Computed values

DFT (PBEsol) run on rhombohedral Sb, under biaxial strain of -2% in the (0001) plane finished: average volume per atom = 29.4 Å³/atom; vs lab value: unstrained Sb (R-3m): volume = 30.21 Å³/atom (299 K, diffraction)
PET-OMAD-S (machine-learned potential) run on BPS4 (I-4) finished: incompressibility = 43 GPa
PET-OMat-S+D3(BJ) (machine-learned potential) run on AlGaO3 (R3m), under biaxial strain of +0.5% in the (0001) plane finished: energy relative to the unstrained structure = 0.485 meV/atom, mean biaxial stress (tension positive) = 1.462 GPa
DFT (PBEsol) run on rock-salt TaC (Fm-3m), +1.6% biaxial strain in the (001) plane finished: softest optical mode frequency at q = 0 (negative if unstable) = 507.5 cm-1, ρ_ph(300 K) along c = 15.00 μΩ cm, total EPC strength λ = 0.872, electron mean free path at room temperature = 4.029 nm; vs lab value: unstrained TaC (Fm-3m): electron–phonon coupling constant = 0.62; unstrained TaC (NaCl type, Fm-3m): resistivity = 30 μΩ cm
DFT (LDA) run on TaMoC2 (P-3m1) finished: average volume per atom = 10.7 Å³/atom
PET-OMat-S (machine-learned potential) run on InF3 (R-3c) finished: average volume per atom = 16.2 Å³/atom; vs lab value: volume = 15.19 Å³/atom (diffraction)
AM05 run on NbTaN2 (P-3m1) finished: density of states within about 0.2 eV of the Fermi energy = 0.185 states/eV per atom
DFT (PBEsol) run on ceria (CeO2) (Fm-3m) finished: average volume per atom = 13.1 Å³/atom; vs lab value: volume = 13.20 Å³/atom (diffraction)
HSE06@PBE run on LiBSiO4 (I-4), under biaxial strain of +0.8% in the (001) plane finished: computed min. direct gap = 8.921 eV
MEAM (force field) run on Li (Fm-3m), +2.4% biaxial strain in the (110) plane finished: average volume per atom = 22.0 Å³/atom; vs lab value: unstrained Li (Fm-3m): volume = 21.35 Å³/atom (diffraction)
DFT (PBEsol) run on MoAlC2 (P-6m2) finished: c-axis unscreened plasma energy = 6.976 eV, direction-averaged resistivity scaling figure of merit (ρ_0λ) = 11.97 10⁻¹⁶ Ω m², in-plane ρ_0 × λ (⊥ c) = 16.09 10⁻¹⁶ Ω m², ρλ product along [001] = 7.921 10⁻¹⁶ Ω m², isotropic Poisson ratio (VRH) = 0.326, v_L (polycrystal) = 8.117 km/s
DFT (PBEsol) run on cristobalite-like BPO4, under biaxial strain of +1% in the (110) plane finished: average volume per atom = 10.8 Å³/atom; vs lab value: unstrained BPO4 (I-4): volume = 10.38 Å³/atom (diffraction)